Computed values

NdRh2Ge2(100) surface [I4/mmm], 4.1 Å film / DFT-r2SCAN / net spin moment: 0.74 μB per atom
Mg2Zn3S4Te(11-20) surface [R3m], 7.9 Å film / r²SCAN+rVV10 / valence band maximum below the vacuum level: 5.93 eV
Zn3Se2Te [Cc], (010) surface, 12.3 Å film / DFT (LDA) / valence band maximum below the vacuum level: 5.53 eV
AgInSe2 [R-3m], Ni substituting for Ag, 1 in 7 / PBEsol+SOC (remark: doubtful: the moment doesn't fit the electron count, so bands are partly filled on this k-mesh) / total spin magnetic moment of the cell: 1.916 μ_B / largest local spin magnetic moment μ_spin: 1.090 μ_B / magnitude of the largest atomic orbital magnetic moment: 0.128 μ_B
InGa3Te2Se2 [P3m1], In(Se)⁰ defect (site 3 of 4), 48-atom cell / rVV10 (remark: doubtful: the moment doesn't fit the electron count, so bands are partly filled on this k-mesh) / total spin magnetic moment of the cell: 0.750 μ_B / largest local spin magnetic moment μ_spin: 0.090 μ_B
ScIrGa [Pnma], Pb(Ga) defect, 1 in 8 / r²SCAN+SOC / average DOS within approximately ±0.4 eV of the Fermi level: 0.487 states/eV per atom
KInH(11-20) surface [R-3m], 7.6 Å film / PET-MAD-S 1.6 (machine-learned potential) / surface energy γ: 0.43 J/m²
MnRh3Ga2 [P2/m] / AM05 / average DOS within approximately ±0.4 eV of the Fermi level: 0.374 states/eV per atom / spin polarization near the Fermi level: 33.95 % / largest local spin magnetic moment μ_spin: 3.605 μ_B
Sr2Pt2InSn3(010) surface [Cm], 6.6 Å film / DFT-HSE06 / average DOS within approximately ±0.2 eV of the Fermi level: 0.407 states/eV per atom
VMoC [Pca21], P(C) defect, 1 in 8 / DFT-r2SCAN / lattice constant a: 5.978 Å / cell length b: 4.623 Å / unit-cell edge length c: 5.220 Å / average of the 6 shortest interatomic distances from the doping site: 2.268 Å / per-atom volume change ΔV/V0: 3.769 %
Cd2Hg5Te7 [I-4m2], In(Hg) defect (site 1 of 3), 1 in 10 / GAM (remark: doubtful: it includes the strain energy of another functional's geometry) / energy of substitution: -0.26 eV
RaIrPtO6 [P312] / DFT-r2SCAN / net spin moment: 0.33 μB per atom
scheelite-type LiBiF4 / DFT-r2SCAN / atomic volume: 13.0 Å^3/atom [measured: volume 13.25 Å³/atom (diffraction)]
ScFe3 [R-3m], Fe(Sc)⁰ defect (20-fold site), 36-atom cell / DFT-r2SCAN / average DOS within approximately ±0.4 eV of the Fermi level: 0.677 states/eV per atom / spin polarization near the Fermi level: -53.61 % / total spin magnetic moment of the cell: 62.31 μ_B / largest local spin magnetic moment μ_spin: 3.292 μ_B
UO2F2 [R-3m], two-dimensional structure, 1 layer / r²SCAN+D3(BJ) / electron affinity: 6.40 eV
MoVSe2Te2 [P3m1], W(Mo) defect, 1 in 4 / rVV10 / average DOS within approximately ±0.4 eV of the Fermi level: 0.301 states/eV per atom / spin polarization near the Fermi level: -25.76 % / total spin magnetic moment of the cell: 3.446 μ_B / largest local spin magnetic moment μ_spin: 0.865 μ_B